rock-salt GeS (Fm-3m); DFT (PBEsol); ρ_calc 4.590 g/cm3; average distance from each atom to its closest neighbor 2.665 Å; lattice parameter a 5.331 Å; average nearest-neighbor distance at the 6-coordinate S site 2.665 Å [expt.: GeS (amorphous): density = 3.31 g/cm³ (freshly precipitated powder)]
BaLi9Co2 (P6/mmm); DFT (PBEsol); ρ_calc 2.390 g/cm3; average distance from each atom to its closest neighbor 2.622 Å; lattice parameter a 9.297 Å; cell parameter along the c axis 2.949 Å; average nearest-neighbor distance at the 2-coordinate Ba site 2.949 Å
CdZnTe₂ (#156); DFT (PBEsol); ρ_calc 5.798 g/cm3; average distance from each atom to its closest neighbor 2.679 Å; lattice parameter a 4.421 Å; cell parameter along the c axis 7.325 Å; average nearest-neighbor distance at the 4-coordinate Te site 2.723 Å
rutile titanium dioxide (#136); DFT-LDA; ρ_calc 4.396 g/cm3; average distance from each atom to its closest neighbor 1.928 Å; lattice parameter a 4.548 Å; cell parameter along the c axis 2.917 Å; shortest Ti nearest-neighbor distance 1.928 Å [expt.: density = 4.25 g/cm³ (rutile, from X-ray cell), a = 4.594, c = 2.959 Å (rutile)]
Ba₂SnTiO₆ (#225); r2SCAN meta-GGA; ρ_calc 6.635 g/cm3; average distance from each atom to its closest neighbor 2.173 Å; lattice parameter a 8.132 Å; shortest Sn nearest-neighbor distance 2.081 Å
stannite-type copper zinc germanium sulfide; DFT (PBEsol); ρ_calc 4.492 g/cm3; average distance from each atom to its closest neighbor 2.266 Å; lattice parameter a 5.256 Å; cell parameter along the c axis 10.53 Å; average nearest-neighbor distance at the 4-coordinate Ge site 2.265 Å [expt.: density = 4.354 g/cm³ (stannite, 300 K, X-ray), a = 5.342, c = 10.513 Å (stannite, 300 K)]
Al₂MoO₆ (#162); DFT (PBEsol); ρ_calc 4.873 g/cm3; average distance from each atom to its closest neighbor 1.900 Å; lattice parameter a 4.766 Å; cell parameter along the c axis 4.260 Å; average nearest-neighbor distance at the 6-coordinate Al site 1.897 Å
Ag₂Ga₂SSe₃ (#156); PBE+D3(BJ); ρ_calc 5.565 g/cm3; average distance from each atom to its closest neighbor 2.538 Å; lattice parameter a 4.217 Å; cell parameter along the c axis 12.09 Å; average nearest-neighbor distance at the 4-coordinate Ag site 2.486 Å
GeSiO₄ (#216); DFT (PBE); ρ_calc 2.374 g/cm3; average distance from each atom to its closest neighbor 1.635 Å
Gd₂SbO₂ (#139); DFT (PBEsol); ρ_calc 7.928 g/cm3; average distance from each atom to its closest neighbor 2.487 Å; lattice parameter a 3.844 Å; cell parameter along the c axis 13.28 Å; average nearest-neighbor distance at the 20-coordinate Sb site 3.694 Å [expt.: a = 3.89 Å (single crystal, 293 K, single-crystal X-ray diffraction)]
La₂NiTiO₆ (#225); DFT (PBEsol); ρ_calc 6.871 g/cm3; average distance from each atom to its closest neighbor 2.084 Å; lattice parameter a 7.744 Å; average nearest-neighbor distance at the 6-coordinate Ni site 1.957 Å
NbP (P-6m2); DFT (PBEsol); ρ_calc 6.609 g/cm3; average distance from each atom to its closest neighbor 2.523 Å; lattice parameter a 3.290 Å; cell parameter along the c axis 3.321 Å; average nearest-neighbor distance at the 6-coordinate Nb site 2.523 Å [expt.: NbP (tetragonal, I41md): density = 6.5 g/cm³ (298 K)]
B1 rubidium hydride; DFT (PBEsol); ρ_calc 2.760 g/cm3; average distance from each atom to its closest neighbor 2.963 Å; lattice parameter a 5.926 Å; average nearest-neighbor distance at the 6-coordinate Rb site 2.963 Å [expt.: density = 2.6 g/cm³ (rock salt, direct determination), a = 6.05 Å (powder, 300 K)]
GeNbCSn (#156); DFT (PBEsol); ρ_calc 6.809 g/cm3; average distance from each atom to its closest neighbor 2.261 Å; lattice parameter a 3.338 Å; cell parameter along the c axis 14.97 Å; first-shell ⟨d⟩ at the Nb site 2.509 Å
La₂RuAlO₆ (#123); DFT (PBEsol); ρ_calc 7.284 g/cm3; average distance from each atom to its closest neighbor 2.061 Å; lattice parameter a 3.853 Å; cell parameter along the c axis 7.709 Å; average nearest-neighbor distance at the 6-coordinate Ru site 1.952 Å
Zr₃VCN₃ (#38); DFT (PBE); ρ_calc 6.787 g/cm3; average distance from each atom to its closest neighbor 2.221 Å; lattice parameter a 3.201 Å; cell parameter along the b axis 9.068 Å; cell parameter along the c axis 6.383 Å; average nearest-neighbor distance at the 6-coordinate Zr site 2.277 Å